Calculated properties

Within PET-OMat-S+D3(BJ) (machine-learned potential), Ga4TeSeS2 [Cm, No. 8] is found to have a volume per atom of 25 Å3/atom. lutetium niobate (LuNbO4) [F-43m, No. 216] was studied in PBEsol, where its volume per atom equals 31 Å3/atom. Within r2SCAN+D3(BJ)-ATM, Sc2ZnO4 [R3m] is found to have a volume per atom of 12 Å3/atom. Within LDA, Ba2PCl [R-3m, No. 166] is found to have a volume per atom of 33 Å3/atom. Experiment gives Ba2PCl (R-3m) a volume of 35.15 Å³/atom (diffraction).